Computed values

r2SCAN+rVV10 predicts that La2MnAl8 in P4/mmm has a N(E) within ~0.4 eV of E_F of 0.455 states/eV per atom, a spin polarisation of the electronic states near the Fermi level of -26.61 % and a largest atomic spin magnetic moment of 2.858 Bohr magnetons.

r²SCAN gives ordered Ge0.5Si2.5N4 in Pm, #6 a V/N of 10.7 Å^3/atom.

GGA-PBEsol gives a nanosheet of AgBiCl4 an electron affinity of 4.60 eV.

GGA-PBE predicts that Au2CuGe3 in P-3m1, #164 has a unit-cell parameter a of 4.003 Å, a cell length c of 16.20 Å, a crystal density of 9.977 g cm⁻³, an average nearest-neighbour interatomic distance of 2.621 Å, a shortest Ge–neighbor distance in the first coordination shell of 2.575 Å and a longest Ge bond length in the first coordination shell of 2.741 Å.

HSE gives In2Ga3Al3N8 in Pm, #6 a calculated electronic band gap of 2.30 eV.

GGA-PBEsol gives SnBi in R-3m, #166 (remark: doubtful: it includes the strain energy of another functional's geometry) a ΔH_f of 0.10 eV atom⁻¹.

GGA-PBE predicts that BTaSi2 in R3m, #160 (at 8 GPa) has a unit-cell parameter a of 3.085 Å, a cell length c of 19.31 Å, a crystal density of 7.758 g cm⁻³, an average nearest-neighbour interatomic distance of 2.266 Å and an average nearest-neighbor distance at the 3-coordinate Ta site of 2.289 Å.

GGA-PBEsol gives a nanosheet of TiSSe (on the lattice of SnSSe) (remark: doubtful) an ionization potential of 5.89 eV.

In the lab, WC (hexagonal, P-6m2) shows a formation enthalpy of -38.1 kJ/mol (298 K, error above 10%). GGA-PBE gives WC in P6_3mc, #186 a ΔH_f of 0.43 eV atom⁻¹.

GGA-PBE gives MgPbSn2O6 in R3 a V/N of 13.3 Å^3/atom.

In the lab, unstrained CsHSO4 (P21/c) shows a volume of 16.31 Å³/atom (diffraction). PBE+D3(BJ) predicts that monoclinic CsHSO4 (-0.5% biaxial strain in the (100) plane) has a V/N of 15.8 Å^3/atom.

GGA-PBEsol gives AgCuPdSn in F-43m, #216 a calculated electronic band gap of 0.00 eV.

GGA-PBEsol predicts that LiBiPb2O6 in R3, #146 (-0.5% biaxial strain in the (0001) plane) has a hole effective mass m_h* harmonically averaged over directions of 1.927 mₑ, a strain energy of 0.500 meV per atom and a mean biaxial stress (tension positive) of -0.863 GPa.

GGA-PBEsol predicts that alpha-Ta2C in P-3m1 (+2.4% biaxial strain in the (0001) plane, other dimensions held) has a DOS(E_F) of 0.247 states/eV per atom, a mean Fermi velocity ⟨v_F⟩ of 4.015 10⁵ m/s, a strain energy of 30.56 meV per atom and a mean biaxial stress (tension positive) of 14.23 GPa.

PBE+D3 gives CuAu-I-type GaAs0.5Sb0.5 a ΔH_f of -0.24 eV atom⁻¹.

HSE gives Cd2Zn2S3Se in Pm, #6 a calculated direct band gap of 1.950 eV.

GGA-PBE predicts that MoCuCo2 in P4/mmm, #123 (remark: without LO-TO splitting) has a highest phonon wavenumber at q = 0 (without LO–TO splitting) of 263 1/cm.

HSEsol gives a nanosheet of TiS3 a calculated direct band gap of 1.075 eV.

GGA-PBEsol gives CoPt4Pd3Si8 in Pm, #6 a ΔH_f of -0.68 eV atom⁻¹.

GFN1-xTB (tight binding) predicts that Si3C2Ge in Cm (at 6 GPa) has a V/N of 13.6 Å^3/atom.

GGA-PBE gives Pb2ScTaS6 in C2/m, #12 (+1% uniaxial strain along [100], other dimensions held) a hole effective mass m_h* harmonically averaged over directions of 0.492 mₑ, a strain energy of 0.771 meV per atom and a uniaxial tensile stress (negative in compression) of 1.167 GPa.

SevenNet-l3i5 (machine-learned potential) gives Zr2TaNb2N5 in Imm2, #44 (+2% uniaxial strain along [100]) a strain energy of 2.834 meV per atom and a uniaxial tensile stress (negative in compression) of 3.977 GPa.

revTPSS gives TiN (+1.5% biaxial strain in the (001) plane) a N(E) within ~0.2 eV of E_F of 0.427 states/eV per atom, a mean Fermi velocity ⟨v_F⟩ of 7.007 10⁵ m/s, a strain energy of 7.389 meV per atom and a mean biaxial stress (tension positive) of 9.557 GPa.

GGA-PBEsol gives CaBe2Ge2-type LaIr2Si2 (+1% uniaxial strain along [001]) (remark: doubtful) a N(E) within ~0.2 eV of E_F of 0.608 states/eV per atom.